Crystal & Symmetry & System & experimental value & Method & Remark & Result \\
\hline
tetragonal BaBiMnP & I4/mmm, No. 139 & - & - & DFT (r2SCAN) & doubtful: it includes the strain energy of another functional's geometry & energy of formation -0.9 eV per atom \\
monoclinic Mo2N4NbTi & Cm, No. 8 & - & - & MACE-MPA-0 (machine-learned potential) & - & volume 10 Å³ per atom \\
hexagonal LaPt5 & P6/mmm, No. 191 & - & - & rSCAN & - & density of states within about 0.2 eV of the Fermi level 0.676 states/eV per atom \\
monoclinic CHf3N2 & C2/m, No. 12 & C2/m atomic arrangement with 44% mixed pairs & - & rSCAN & doubtful: it includes the strain energy of another functional's geometry & energy relative to the C2/m order with 50% unlike pairs -2.087 meV/atom \\
hexagonal Ag9Bi2In & P-6m2, No. 187 & - & - & PET-OMAD-S (machine-learned potential) & - & volume 20 Å³ per atom \\
cubic Al4AsP3 & P-43m, No. 215 & ε_biax = +0.75% in the (111) plane & - & DFT-PBE & - & energy relative to the unstrained cell 1.268 meV/atom; mean in-plane stress, positive in tension 1.289 GPa \\
cubic Cd3Zr & Pm-3m, No. 221 & - & - & PET-MAD-S 1.6 (machine-learned potential) & - & longitudinal speed of sound in a polycrystal 3.442 km/s; transverse speed of sound in a polycrystal 1.592 km/s; elastic Debye temperature 193.3 K \\
trigonal GaGe2S5Sb & P3m1, No. 156 & - & - & rev-vdW-DF2 & doubtful: the gap is so narrow that the bands may be inverted & hole mass (harmonic mean over directions) 0.466 m_e \\
trigonal CoI2 & P-3m1, No. 164 & P = 1 GPa & - & rev-vdW-DF2 & - & net moment 0.3 μB per atom \\
cubic B6Ca & Pm-3m, No. 221 & - & highest zone-centre phonon = 1291 cm⁻¹ (13 K, Raman scattering) & DFT (r2SCAN) & doubtful: differences from other cells or methods may come from unequal k-meshes, smearings or other settings; without LO-TO splitting & top optical phonon 1274 cm⁻¹ \\
MoTe2 & - & sheet, biaxial strain ε_∥ = +6% & - & DFT (r2SCAN) & - & work function 4.9 eV \\
In3P2As & Cc & - & - & PET-OMat-S+D3(BJ) (machine-learned potential) & without LO-TO splitting & top optical phonon 326 cm⁻¹ \\